{"formula": "LiBaGaP2", "sg": "I-4m2", "xc": "r²SCAN", "volume [Å³/atom]": 21.1}
{"formula": "Cu3TaTe4", "sg": "P-43m", "xc": "r²SCAN", "volume [Å³/atom]": 26.5}
{"formula": "Pb3Cd2O8", "sg": "P4332", "xc": "r²SCAN", "volume [Å³/atom]": 15.6}
{"formula": "Na7ScSe2", "sg": "R-3m", "xc": "r²SCAN", "volume [Å³/atom]": 32.9}
{"formula": "Dy6MgSc2HfS14", "sg": "P2/m", "xc": "r²SCAN+rVV10", "volume [Å³/atom]": 22.7}
{"formula": "MgAl2SiN4", "sg": "Cmc21", "xc": "r²SCAN", "volume [Å³/atom]": 10.5}
{"formula": "TlH2PO4", "sg": "P-1", "xc": "r²SCAN+rVV10", "volume [Å³/atom]": 12.6, "experiment": "volume 13.03 Å³/atom (210 K, diffraction)"}
{"formula": "RbKNaAlH2F4", "sg": "P42/mmc", "xc": "r²SCAN+rVV10", "volume [Å³/atom]": 13.4}
{"formula": "Cu2ZnSiTe4", "sg": "I-4", "xc": "r²SCAN", "volume [Å³/atom]": 26.6}
{"formula": "K6Mg3As4S12", "sg": "I-43d", "xc": "HSE", "volume [Å³/atom]": 28.0}
{"formula": "YTiNbO6", "sg": "Pna21", "xc": "r²SCAN", "volume [Å³/atom]": 11.7}
{"formula": "LiCuAsP3", "sg": "P-1", "xc": "r²SCAN+rVV10", "volume [Å³/atom]": 17.4}